Computed values

According to DFT (PBEsol), C15 ScAl2 in Fd-3m has a volume of 17.8 Å3/atom.

According to r2SCAN meta-GGA, Sn3PbSe2S2 in P4/mmm has a volume of 26.5 Å3/atom.

According to DFT (PBEsol), In<sub>6</sub>AlGaP<sub>8</sub> in #6 has a volume of 24.1 Å3/atom.

According to MACE-MPA-0 (machine-learned potential), PbGe in #216 has a volume of 32.1 Å3/atom.

According to PET-OMat-S (machine-learned potential), AcN in P63mc has a volume of 25.2 Å3/atom.

According to PBEsol+D3(BJ), Sn<sub>2</sub>S<sub>3</sub>Se in #11 has a volume of 21.9 Å3/atom.

According to DFT (PBEsol), rhombohedral LaGaO<sub>3</sub> has a volume of 11.7 Å3/atom. When it is measured, the volume is 11.91 Å³/atom (diffraction).

At the PET-MAD-S 1.6+D3(BJ) (machine-learned potential) level, Zn<sub>2</sub>GeSiN<sub>4</sub> in #7 shows a volume of 10.7 Å3/atom.

According to PET-MAD-S 1.6 (machine-learned potential), TaW<sub>2</sub> in #69 has a volume of 16.5 Å3/atom.

According to PET-OMat-S (machine-learned potential), Hf<sub>4</sub>TlSn<sub>2</sub> in #65 has a volume of 22.4 Å3/atom.

According to DFT (PBEsol), Ti2SeS in Imm2 has a volume of 15.4 Å3/atom.

According to DFT (PBEsol), EuF2 in Fm-3m has a volume of 15.8 Å3/atom. Measurements on it find a volume of 16.23 Å³/atom (diffraction).

According to MACE-MPA-0 (machine-learned potential), InAlCTe in #160 (remark: doubtful: it relaxed to a cell whose proportions differ from the given one's by over 8%) has a volume of 20.3 Å3/atom.

At the DFT-LDA level, Si3SnC2 in P321 shows a volume of 14.1 Å3/atom.

According to DFT (PBE), LiSbSe<sub>2</sub> in #11 has a volume of 24.7 Å3/atom.

According to LAK, NaBaPbReO<sub>6</sub> in #216 has a volume of 14.3 Å3/atom.